Calculated properties

The (100) surface plane of Au$_3$Sn$_2$Bi [P2$_1$/m, no. 11] (slab thickness = 14.4 Å) was studied in r²SCAN, where its surface formation energy equals 0.5 J m⁻². Within r²SCAN, HfTaSb$_2$ [P2$_1$, no. 4] is found to have a bulk modulus B$_0$ of 136 GPa. Within r²SCAN, an In substitutional on Si (next to 4 Ge, 5 Si, 3 Ta and 2 Ti) in Ti$_2$Ta$_2$Ge$_3$Si$_5$ [C2, no. 5] (1/10 substitution) is found to have a substitutional energy of 1.1 eV. Within PET-MAD-S 1.6 (machine-learned potential), KLiSe [P4/nmm, no. 129] is found to have a G$_{VRH}$ of 15.91 GPa, a Young's modulus (Voigt–Reuss–Hill average) of 39.43 GPa, a C$_{11}$ of 51.69 GPa, a C$_{12}$ of 8.76 GPa, a C$_{13}$ of 16.95 GPa and a C$_{33}$ of 38.09 GPa. Y$_3$Ge$_2$ [P4/mbm, no. 127] was studied in PET-OMat-S (machine-learned potential), where its volume equals 25 A^3/atom. A neutral native Ni interstitial in Y$_8$Ni [P$\bar{6}$2m, no. 189] (supercell size: 27 atoms) was studied in HSE, where its electronic DOS in a window of about ±0.4 eV centered on the Fermi energy equals 0.924 states/eV per atom. A neutral La vacancy (site 2 of 2) in SrLaO [P-1] (36-atom cell) was studied in r²SCAN, where its electronic DOS in a window of about ±0.4 eV centered on the Fermi energy equals 0.800 states/eV per atom. Within GGA-PBEsol, the (001) surface plane of Cs$_5$AuBr$_4$ [I4/mmm, no. 139] (slab thickness = 18.0 Å) is found to have an electron affinity of 2.1 eV. Within BEEF-vdW, the (001) surface plane of Hf$_2$TiC$_2$ [C2/m, no. 12] (slab thickness = 17.6 Å) (remark: doubtful: it includes the strain energy of another functional's geometry) is found to have a surface formation energy of 2.1 J m⁻². Within HSE06+D3(BJ), a sheet of Ga2Se3 [C2/m] (1 layer) is found to have a calculated direct gap E$_g$,dir of 2.146 eV and a hole effective mass (harmonic mean over directions) of 0.368 m₀. When bulk Ga2Se3 (α, sphalerite, F-43m) is measured, the smallest direct gap is 2.1 eV. A neutral vacant Sr site in SrHfP$_2$ [R3m, no. 160] (28-atom host supercell, chemical potentials taken from the elemental phases) was studied in MACE-MPA-0 (machine-learned potential), where its E$_f$ equals 2.8 eV. An As substitutional on Te in Pd$_7$SnP$_2$Te$_2$ [I4/mmm, no. 139] (1/4 substitution) was studied in r²SCAN, where its unit cell dimension a equals 3.911 angstrom, its c lattice constant equals 28.76 angstrom, its average distance from the dopant site to its 5 nearest neighbors equals 2.740 angstrom and its lattice volume change on a per-atom basis equals -1.167 %. Within HSE, the (10$\bar{1}$0) surface plane of Ti$_3$Ir$_2$In$_3$ [P$\bar{6}$2m, no. 189] (slab thickness = 19.0 Å) (remark: doubtful: it includes the strain energy of another functional's geometry) is found to have a surface formation energy of 2.0 J m⁻². A S substitutional on Te in LiCu$_3$TiTe$_4$ [P$\bar{4}$3m, no. 215] (1/16 substitution) was studied in HISS, where its calculated widest gap in the density of states around E$_F$ equals 1.843 eV and its calculated gap between the highest occupied and lowest unoccupied levels equals 1.843 eV. As measured, undoped LiCu3TiTe4 (P-43m) has a band gap of 1.34 eV (powder, diffuse reflectance). Within HSE, a Sn substitutional on In (next to 1 In and 3 S) in In$_3$GaSeS$_3$ [Pm, no. 6] (1/12 substitution) (remark: doubtful: it includes the strain energy of another functional's geometry) is found to have a substitutional energy of 1.6 eV. Ca$_2$In$_3$ [Fdd2, no. 43] was studied in MACE-MPA-0 (machine-learned potential), where its G$_{VRH}$ equals 18.76 GPa, its Young's modulus (Voigt–Reuss–Hill average) equals 47.42 GPa, its Poisson's ratio from the Hill-averaged bulk and shear moduli equals 0.264, its longitudinal sound speed in the polycrystalline material equals 3.442 km/s, its aggregate shear-wave velocity V$_S$ equals 1.949 km/s and its θ$_D$^el equals 211.1 K. Within HSE, a neutral Ti-on-Au antisite defect in TiAu$_2$Sn [P4/mmm, no. 123] (supercell size: 32 atoms) is found to have an electronic DOS in a window of about ±0.4 eV centered on the Fermi energy of 0.510 states/eV per atom. Within r²SCAN, a C substitutional on N in Ti$_3$GaN$_2$ [P6$_3$/mmc, no. 194] (1/16 substitution) is found to have a unit cell dimension a of 3.007 angstrom, a c lattice constant of 18.08 angstrom, an average distance from the dopant site to its 6 nearest neighbors of 2.102 angstrom and a lattice volume change on a per-atom basis of 0.399 %. Within BEEF-vdW, PtAu15 [P-6m2] is found to have an electronic DOS in a window of about ±0.4 eV centered on the Fermi energy of 0.319 states/eV per atom. YAg$_4$Al$_8$ [C2/m, no. 12] was studied in SCAN, where its electronic DOS in a window of about ±0.4 eV centered on the Fermi energy equals 0.287 states/eV per atom. Within r²SCAN, a Tl substitutional on In (site 2 of 3) in Hf$_6$In$_5$Sb [Cmmm, no. 65] (1/15 substitution) is found to have an electronic DOS in a window of about ±0.4 eV centered on the Fermi energy of 0.543 states/eV per atom. Within r2SCAN-L, the (0001) surface plane of SnNi$_2$Se$_3$ [P$\bar{3}$m1, no. 164] (slab thickness = 15.2 Å) is found to have a calculated E$_{gap}$ of 0.0 eV. Within r²SCAN, neutral Li at an interstitial site in GaAl$_7$P$_7$As [Cm, no. 8] (32-atom host supercell, chemical potentials taken from the elemental phases) is found to have an E$_f$ of 0.5 eV. Within PBEsol+DMFT, MoSiGe [I4mm, no. 107] is found to have a calculated E$_{gap}$ of 0.0 eV. Within HSE, Ba$_2$Zr$_3$O$_8$ [C2/m, no. 12] is found to have a calculated E$_{gap}$ of 5.5 eV. Within OFR2, neutral N at an interstitial site in NbZn$_2$Al [P4/mmm, no. 123] (32-atom host supercell, chemical potentials taken from the elemental phases) (remark: doubtful: it includes the strain energy of another functional's geometry) is found to have an E$_f$ of 0.6 eV. Within r²SCAN, Ta$_2$N [P$\bar{3}$1m, no. 162] is found to have a unit cell dimension a of 5.298 angstrom and a c lattice constant of 4.937 angstrom. In experiments on it, a = 5.255, c = 4.919 Å (trigonal). In$_2$Ga$_2$S$_5$Se [C2, no. 5] was studied in DFT-LDA, where its calculated E$_{gap}$ equals 0.0 eV. The (001) surface of Au3In [Pmmn] (5.1 Å film) was studied in HSE (remark: doubtful: it includes the strain energy of another functional's geometry), where its surface formation energy equals 0.5 J m⁻². A neutral Mo-on-W antisite defect in TaW$_2$MoSe$_8$ [P$\bar{6}$m2, no. 187] (supercell size: 36 atoms) was studied in rVV10, where its electronic DOS in a window of about ±0.4 eV centered on the Fermi energy equals 0.237 states/eV per atom. Sr$_2$Pt$_4$PdGa$_3$ [P$\bar{4}$m2, no. 115] was studied in r²SCAN, where its unit cell dimension a equals 4.214 angstrom and its c lattice constant equals 10.99 angstrom. Within rVV10, a Sb substitutional on Te (site 1 of 3) in Mo$_4$S$_5$Te$_3$ [Pm, no. 6] (1/6 substitution) (remark: doubtful: the moment doesn't fit the electron count, so bands are partly filled on this k-mesh) is found to have a M$_{tot}$ per cell of 0.800 μB and a maximum local spin moment of 0.167 μB.